Computed values

formula; space group; case; observed; theory; remark; result
BaAg4Zn4; I4/m; -; -; HSE06; doubtful: it includes the strain energy of another functional's geometry; enthalpy of formation -0.1 eV per atom
Ta5Co; No. 65; (100) surface plane, 9.1 Å film; -; r2SCAN; -; work function 4.7 eV
CuSiO3; No. 51; Ti substitutional on Si, 25% Ti; undoped CuSiO3 (dehydrated dioptase, R-3): band gap = 3.52 eV (powder, 300 K, UV-VIS reflectance); HSE06+D3; not the ground state; "calculated largest eigenvalue gap in the neighborhood of the Fermi level 3.724 eV; calculated HOMO-LUMO energy gap ΔEHL 3.724 eV; total spin magnetic moment of the cell 4 Bohr magnetons; maximum spin magnetic moment on a single atom 0.749 Bohr magnetons"
Cd2Zn3Se5; R3m; neutral Se vacancy (site 2 of 5), 40-atom cell, from the pure elements; -; MACE-MPA-0+D3(BJ) (machine-learned potential); -; formation energy 3.6 eV
Ni2In3Au5Ag2; No. 44; -; -; PBEsol; -; volume per atom 17 Å3/atom
ZrTi4; I4/m; (101) surface, 10.5 Å film; -; PET-MAD-S 1.6 (machine-learned potential); -; surface energy σ 2.1 J/m2
Ba4Ru3O10; Cmce; N substituting for O (site 1 of 4), 1 in 20; -; MACE-MPA-0 (machine-learned potential); -; substitution energy E_sub 2.3 eV
Ti6Ta2Mo; No. 147; -; -; r2SCAN-L; doubtful: it includes the strain energy of another functional's geometry; enthalpy of formation 0.0 eV per atom
ordered PtS1.25Te0.75; No. 6; neutral Pt vacancy (site 1 of 4), 24-atom cell; -; rVV10; -; density of electronic states g(E) within roughly 0.4 eV on either side of the Fermi level 0.419 states/eV per atom
Cu2Cr3TaS8; No. 166; -; -; PBEsol; not the ground state; "density of electronic states g(E) within roughly 0.4 eV on either side of the Fermi level 0.315 states/eV per atom; spin polarization near the Fermi level 23.13 %; maximum spin magnetic moment on a single atom 2.580 Bohr magnetons"
Ta2Nb2W7Mo; P3m1; Hf substituting for Nb (14-fold site), 1 in 6; -; r2SCAN; -; "lattice parameter a 4.540 Å; c-axis length 11.10 Å; average distance from the impurity site to the 14 nearest atoms 2.983 Å; volumetric strain based on volume per atom 0.334 %"
NiSb2O6; P42/mnm; (100) surface, 4.7 Å film; -; HISS; -; ionization potential 9.4 eV